{"compound": "Zr₃CN", "space_group": "R3c, #161", "system": "S(C), 1/6 substitution", "method": "DFT-r2SCAN", "N(E) within ~0.4 eV of E_F [states/eV per atom]": 0.542}
{"compound": "Al3Ag", "space_group": "Pm-3m", "method": "MS2", "remark": "doubtful: it includes the strain energy of another functional's geometry", "mixing energy relative to Ag and Al in the Fm3̄m structure [meV/atom]": 29.39}
{"compound": "rhombohedral Bi2Te3", "space_group": "R-3m", "experimental value": "band gap = 0.15 eV (tellurobismuthite)", "method": "HSE06@PBE", "computed VBM–CBM gap [eV]": 0.76}
{"compound": "Sn₂S₂SeTe", "space_group": "P3m1, #156", "method": "r2SCAN+rVV10", "N(E) within ~0.4 eV of E_F [states/eV per atom]": 0.200}
{"compound": "Fe₆Mn", "space_group": "C2/m, #12", "method": "SevenNet-0 (machine-learned potential)", "lowest ω_opt(Γ) (< 0 if imaginary) [1/cm]": 88.52}
{"compound": "ZrHfSiGeO₈", "space_group": "I4̄m2, #119", "method": "DFT-PBEsol", "D_calc [g/cm^3]": 6.085, "mean nearest-neighbour distance [Å]": 1.772, "lattice constant a [Å]": 6.664, "unit-cell parameter c [Å]": 6.127, "average distance from Si to its 4 nearest neighbors [Å]": 1.649, "average distance from Ge to its 4 nearest neighbors [Å]": 1.754}
{"compound": "PdSi", "space_group": "Pmmn", "system": "(001) surface, 20.0 Å film", "method": "DFT-PBEsol", "specific surface energy [J m⁻²]": 1.24}
{"compound": "α-MoB2", "space_group": "P6/mmm", "system": "(11-20) surface, 7.6 Å film", "method": "DFT (LDA)", "E_vac − E_F [eV]": 5.54}
{"compound": "La2GeBr2", "space_group": "R-3m", "system": "sheet, 3 layers", "method": "r2SCAN+D3(BJ)", "conduction band minimum below the vacuum level [eV]": 4.24}
{"compound": "Sb₃AsTa₄O₁₆", "space_group": "P2, #3", "method": "DFT-HSE06", "remark": "doubtful: the step to a band edge, which was taken from another method's bands, may not hold here", "computed VBM–CBM gap [eV]": 4.19}
{"compound": "FeSi-type cobalt monosilicide", "system": "Ni(Co), 1/16 substitution", "method": "DFT-PBEsol", "lattice constant a [Å]": 4.402, "mean dopant–neighbour distance over the 13 closest atoms [Å]": 2.526, "relative change in mean atomic volume [%]": 0.223}
{"compound": "ordered Sn₀.₅Ge₀.₅S", "space_group": "Pmc2₁, #26", "system": "isolated sheet, 4L", "method": "rev-vdW-DF2", "cleaving energy [J m⁻²]": 0.62}
{"compound": "Ga4PAs3", "space_group": "R3m", "system": "under -0.5% of biaxial strain in the (0001) plane ({111} on the underlying cubic axes)", "method": "DFT-PBE", "lattice constant a [Å]": 4.001, "unit-cell parameter c [Å]": 39.44}
{"compound": "Zr3CN2", "space_group": "Fmmm", "method": "DFT-PBE", "volume [Å³ per atom]": 12.5}
{"compound": "TiZrGe₂Si₂", "space_group": "F222, #22", "method": "DFT (LDA)", "N(E) within ~0.4 eV of E_F [states/eV per atom]": 0.363}
{"compound": "HgPb2Sn", "space_group": "Cm", "system": "(010) surface, 5.1 Å film", "method": "DFT-PBEsol", "mean nearest-neighbour distance [Å]": 3.062, "slab thickness between the outermost nuclei [Å]": 3.279, "minimum interatomic distance [Å]": 2.916}
{"compound": "Zr2SnPtS8", "space_group": "C2/m", "method": "DFT-PBE", "D_calc [g/cm^3]": 4.479, "mean nearest-neighbour distance [Å]": 2.483, "lattice constant a [Å]": 12.28, "length of lattice vector b [Å]": 7.373, "unit-cell parameter c [Å]": 7.343, "β (conventional cell) [degrees]": 122.9}
{"compound": "Ni₂MnGe₂ (001) surface", "space_group": "Cmcm, #63", "system": "d_slab = 9.6 Å", "method": "DFT-PBE", "remark": "doubtful", "N(E) within ~0.2 eV of E_F [states/eV per atom]": 1.412}
{"compound": "ZnNiS₄ (010) surface", "space_group": "P2₁/c, #14", "system": "d_slab = 8.6 Å", "method": "DFT-PBEsol", "N(E) within ~0.2 eV of E_F [states/eV per atom]": 0.497}
{"compound": "ZrHfS₂Se₂", "space_group": "C2, #5", "method": "DFT (LDA)", "volume [Å³ per atom]": 26.7}
{"compound": "half-Heusler NiHfSi (110) surface", "system": "d_slab = 10.1 Å", "method": "DFT-PBEsol", "computed VBM–CBM gap [eV]": 0.00}
{"compound": "In₂GaSb₂Bi (010) surface", "space_group": "Imm2, #44", "system": "d_slab = 6.9 Å", "method": "DFT-PBEsol", "E_vac − E_F [eV]": 4.52}
{"compound": "GaAgAsBr (010) surface", "space_group": "Cc, #9", "system": "d_slab = 4.2 Å", "method": "DFT-PBEsol", "ionisation energy [eV]": 5.69}
{"compound": "ordered Si₀.₇₅Ge₀.₂₅O₂", "space_group": "P1, #1", "method": "MACE-MPA-0 (machine-learned potential)", "volume [Å³ per atom]": 18.1}
{"compound": "caesium superoxide", "space_group": "I4/mmm, #139", "system": "Vac(Cs)[0], -2% biaxial (001) strain, 24-atom supercell, Cs-rich conditions", "method": "r2SCAN+SOC", "remark": "doubtful: it includes the strain energy of another functional's geometry", "E_form [eV]": 3.80}
{"compound": "ordered Cd₀.₅Zn₀.₅Te", "space_group": "I4̄2d, #122", "method": "MS2", "computed min. direct gap [eV]": 1.246}
{"compound": "NiMoP", "space_group": "P6̄2m, #189", "system": "As(P) (3-fold site), dopant: As, 16.7%", "method": "DFT-PBE", "N(E) within ~0.4 eV of E_F [states/eV per atom]": 0.664}
{"compound": "elemental bismuth-I (112̄0) surface", "system": "d_slab = 9.2 Å", "method": "PBEsol+D3(BJ)", "remark": "doubtful", "N(E) within ~0.2 eV of E_F [states/eV per atom]": 0.257}
{"compound": "nickelous carbonate", "space_group": "R3̄c, #167", "experimental value": "ordered moment = 1.9 μB (for Ni, at 4.5 K, by neutron diffraction, on a powder)", "method": "DFT-r2SCAN", "largest local magnetic moment (spin contribution) [μB]": 1.717}
{"compound": "Pb₄S₂SeTe", "space_group": "R3m, #160", "system": "S(Se)[0], biaxial ε_∥ = -2% on (0001), 32 atoms/cell", "method": "PW91", "computed widest DOS gap near the Fermi level E_F [eV]": 0.268, "computed energy gap between occupied and unoccupied states [eV]": 0.268}
{"compound": "ordered GaP₀.₅As₀.₅ (112̄0) surface", "space_group": "P3m1, #156", "system": "d_slab = 5.9 Å", "method": "DFT-PBEsol", "conduction band minimum below the vacuum level [eV]": 4.59}
{"compound": "InBi₄SbTe₉", "space_group": "P1, #1", "system": "Vac(Bi)[0] (site 4 of 4), 30-atom supercell, referenced to the pure elements", "method": "r2SCAN+D3(BJ)", "remark": "doubtful: it includes the strain energy of another functional's geometry", "E_form [eV]": 2.02}